Calculated properties

Formula; Symmetry; System; Method; Remark; Highest optical phonon frequency at Γ [cm⁻¹]; measured
2H-silicon carbide; No. 186; -4.5% uniaxial strain along [0001], other dimensions held; GGA-PBEsol; without LO-TO splitting; 904; unstrained SiC (3C (zinc blende), F-43m): highest zone-centre phonon 797.5 cm⁻¹ (292 K, FTIR reflectance)
AlGa3In2P6; No. 25; -; GGA-PBEsol; without LO-TO splitting; 436; -
Sn2Ni2ScLa; No. 164; at 3 GPa; r2SCAN meta-GGA; without LO-TO splitting; 239; -
CuTa5; No. 12; -; PET-OMat-S (machine-learned potential); without LO-TO splitting; 172; -
AgKCsSb; No. 11; -2.4% biaxial strain in the (001) plane; HSE06 hybrid DFT; without LO-TO splitting; 189; -
lithium gallium telluride; No. 115; -; GGA-PBEsol; without LO-TO splitting; 353; LiGaTe2 (I-42d): highest zone-centre phonon 340 cm⁻¹ (Raman and infrared spectra)
Ca2La2Ir; P4/mmm; -; GGA-PBEsol; without LO-TO splitting; 216; -
zinc-blende gallium antimonide; -; +2% biaxial strain in the (001) plane, other dimensions held; optB86b-vdW; without LO-TO splitting; 206; unstrained GaSb (zinc blende, F-43m): highest zone-centre phonon 225.6 cm⁻¹ (Raman scattering)
GaY4N5; Imm2; -; PET-OMat-S+D3(BJ) (machine-learned potential); without LO-TO splitting; 583; -
Sn2SrBaN4; No. 82; -; r2SCAN meta-GGA; without LO-TO splitting; 676; -
MgRaPH; No. 156; on the lattice of RaMgAsH; r2SCAN meta-GGA; without LO-TO splitting; 1023; -
alpha-SrSiO3; C2/c; -; GGA-PBEsol; without LO-TO splitting; 1122; -
Sc3Te2Se; No. 164; -3% uniaxial strain along [0001]; GGA-PBEsol; without LO-TO splitting; 246; -
BiSeI; P63mc; -; PET-OMAD-S+D3(BJ) (machine-learned potential); without LO-TO splitting; 179; BiSeI (Pnma): highest zone-centre phonon 181 cm⁻¹ (film, Raman)
Rb3BAs2; No. 15; at 1.5 GPa; r2SCAN meta-GGA; without LO-TO splitting; 1016; -
ordered ScP0.25As0.75; No. 65; -3% uniaxial strain along [010]; PET-OMat-S (machine-learned potential); without LO-TO splitting; 326; -
InRhRuHf; No. 216; -; DFT-LDA; without LO-TO splitting; 203; -
PbCdF6; No. 148; +1.5% biaxial strain in the (0001) plane; GGA-PBEsol; without LO-TO splitting; 523; -
YInSe2; R-3m; -; GGA-PBEsol; without LO-TO splitting; 202; -
CdKSb; No. 129; -; PET-OMAD-S (machine-learned potential); without LO-TO splitting; 143; -
OsSrCs2O6; No. 225; -; r2SCAN meta-GGA; without LO-TO splitting; 821; -
yttrium sulfide; No. 12; on the lattice of Sc2S3; r2SCAN meta-GGA; without LO-TO splitting; 396; -
Cd3Pt4Li; I4/mmm; -; HSE06 hybrid DFT; without LO-TO splitting; 351; -
copper(III) fluoride; No. 182; -3% biaxial strain in the (10-10) plane; PET-MAD-S 1.6 (machine-learned potential); without LO-TO splitting; 560; -